First-principles data

* Cu5WSi4 (P4/mmm): HSE12s calculated band gap 0.00 eV
* VMo4Sn (Cmmm), at 3 GPa: optB88-vdW calculated band gap 0.00 eV
* RuFe2ZnC (P4/mmm), +3.6% strain applied along the [001] axis: WC calculated band gap 0.00 eV
* CaAu4In2 (I4/mmm), (100) biaxial strain, ε = -3%: HSE06 hybrid DFT calculated band gap 0.00 eV
* Mg2Cd2S2TeSe (P4/mmm): HSE12s+SOC calculated band gap 0.00 eV
* AgHF2 (P63/mmc): HSE06 hybrid DFT calculated band gap 3.73 eV
* Hg5Se4Te (R3m), on the lattice of Cd5Se4Te: PBEsol0 (remark: doubtful: the k-mesh, or the interpolation on it, may be too coarse) calculated band gap 0.24 eV
* BaP2O4H4 (Ccce), -1% strain applied along the [001] axis: DD-r2SCANH calculated band gap 8.36 eV
* In8Al2N8BiSb (Pm): HSE06 hybrid DFT calculated band gap 0.00 eV
* YTaO4 (Cmc21), -3% strain applied along the [001] axis: HSE06 hybrid DFT calculated band gap 5.10 eV [lab value: YTaO4 (phase not stated): optical gap 5.1 eV (undoped, absorption and luminescence spectra)]
* TiTlBr6 (R-3), at the lattice parameters of TiInBr6: HSE06 hybrid DFT calculated band gap 0.00 eV
* TlCuSe (P63/mmc): r2SCAN meta-GGA (remark: doubtful: the gap is so narrow that the bands may be crossed or inverted) calculated band gap 0.11 eV [lab value: TlCuSe (P4/nmm): band gap 0.56 eV (polycrystal, doped, Arrhenius fit of Hall carrier density)]